DFT results

Bi₃SbSeTe₅ (Pm, monoclinic), (001) plane strained biaxially by -0.5% / HSEsol / calculated minimum vertical band gap: 0.555 eV
Ca₂Si₃O₈ (C2/m, monoclinic), (001) plane strained biaxially by -0.5% / GGA-PBEsol / volume: 10.4 A^3/atom
PbI₂, two-dimensional (2D) nanosheet, in-plane strain: -1%, biaxial / r²SCAN / mean distance to the closest neighbouring atom: 3.249 Å / thickness between the outermost atoms: 3.778 Å / minimum first-shell distance around Pb: 3.249 Å / maximum distance from Pb to its first-shell neighbors: 3.249 Å
KAlTe2 (C2/c) / SCAN+rVV10 / volume: 35.8 A^3/atom
BiF3 (Cmcm) / r2SCAN+D3(BJ) / volume: 13.4 A^3/atom; vs experimental value: BiF3 (Fm-3m): volume 12.10 Å³/atom (295 K, diffraction)
TaNb7 (I4/mmm) / HSE (remark: without LO-TO splitting) / ω_max(Γ): 213 cm-1
Ta₂Mn₃Al (P4/mmm, tetragonal) / PET-OMat-S (machine-learned potential) / volume: 13.8 A^3/atom
Ir7Ni3 (C2/m), +1.5% biaxial strain in the (001) plane / GGA-PBEsol / maximum distance from Ir to its first-shell neighbors: 2.717 Å / out-of-plane strain normal to (001): -1.185 %
Mg2C3 (Pnnm) / LMBJ / calculated minimum vertical band gap: 3.284 eV
CuAgSbO₃ (Pc, monoclinic) / r²SCAN / Debye temperature from elastic constants: 258.4 K
BaMn₂NP (Cmcm, orthorhombic), pressure: 2.5 GPa / GGA-PBEsol (remark: not the ground state) / magnetic moment per atom: 0.45 μB per atom
Fe2PtNi3 (R-3m) / MACE-MPA-0 (machine-learned potential) / bulk modulus B: 195 GPa